r2SCAN+U run on V4O5 (space group I4/m) finished: formation energy = -2.34 eV per atom
r2SCAN+rVV10 run on Ge3As2Se3 (space group P2) finished: density = 4.87 g/cm³, energy above competing phases = 16 meV/atom, cohesive energy = 3.50 eV/atom
r2SCAN meta-GGA run on Ti3CrCo6Si2 (space group P3m1) finished: formation energy = -0.41 eV per atom
r2SCAN+rVV10 run on WAl2As4 (space group P1) finished: density = 6.32 g/cm³, energy above competing phases = 102 meV/atom, cohesive energy = 4.30 eV/atom, states at Fermi level = 0.16 per eV per atom
r2SCAN+U run on Ni3WO6 (space group R3) finished: largest atomic moment = 1.68 μB, magnetisation = 0.00 T, lead of parallel spins over the best other order = -7 meV per magnetic atom
r2SCAN meta-GGA run on SrAg5Bi3 (space group P6mm) finished: formation energy = -0.07 eV per atom
r2SCAN meta-GGA run on In3WO6 (space group P2/c) (remark: the magnetic order is undecided) finished: largest atomic moment = 0.52 μB, magnetisation = 0.08 T, size of the spin polarisation at Fermi level = 70 %
r2SCAN+U run on AuCrF3 (space group P4/nmm) finished: density = 7.34 g/cm³, energy above competing phases = 355 meV/atom, states at Fermi level = 0.07 per eV per atom
r2SCAN+U run on LiFe(SO4)F (space group P-1) finished: formation energy = -2.01 eV per atom
r2SCAN meta-GGA run on CaPbO3 (space group Pnma) finished: bulk modulus = 130 GPa
r2SCAN+rVV10 run on Rh2SbTe6 (space group R-3) finished: magnetic moment = 0.00 μB per atom
r2SCAN+rVV10 run on SnWO3 (space group P1) finished: density = 7.91 g/cm³, energy above competing phases = 41 meV/atom, cohesive energy = 5.95 eV/atom
r2SCAN meta-GGA run on Sr2AlAsO6 (space group Fm-3m) finished: magnetic moment = 0.00 μB per atom
r2SCAN meta-GGA run on ZnBeWMoN4 (space group P3m1) finished: shear modulus = 142 GPa, Young's modulus = 364 GPa
r2SCAN+DMFT at 600 K with a fixed double counting run on 1T-molybdenum disulfide (space group P-3m1) finished: magnetic ions' share of the states at the poorer edge of the gap by DMFT, taken as 0 if there is no gap or a wide band sets it = 0.00 %
r2SCAN+U run on LiNbO3-type gallium ferrite (space group R3c) finished: calculated least direct gap = 2.77 eV; vs experiment: FeGaO3 (rhombohedral, R3c): band gap 2.26 eV (film, nanostructure, UV-vis absorption)
r2SCAN meta-GGA run on B20 nickel monosilicide, (2 1 0)-oriented surface, spin polarization neglected finished: surface energy = 1.00 J/m²
GGA-PBEsol run on TcMn6Os (space group P-6m2) finished: volume = 11.3 Å³ per atom
r2SCAN+U run on CaYTi2O6 (space group P21) finished: largest atomic moment = 0.62 μB, magnetisation = 0.10 T, lead of parallel spins over the best other order = 2 meV per magnetic atom
r2SCAN meta-GGA run on BaCuN (space group Pnma), spin polarization neglected finished: volume = 20.9 Å³ per atom; vs experiment: BaCuN (C2/c): volume 20.67 Å³/atom (diffraction)
r2SCAN meta-GGA run on Th5Co2Pd13 (space group C2/m) finished: shear modulus = 55 GPa, Young's modulus = 147 GPa
r2SCAN+U run on LiFeP2O7 (lithium iron(III) pyrophosphate) (space group P21), (1 0 0)-oriented surface finished: ionization energy = 7.49 eV
r2SCAN meta-GGA run on CoSc2VN4 (space group P-1) finished: formation energy = -1.33 eV per atom
GGA-PBEsol run on ScNi2Pd4 (space group Cmmm) finished: density = 10.07 g/cm³, energy above competing phases = 42 meV/atom, states at Fermi level = 0.80 per eV per atom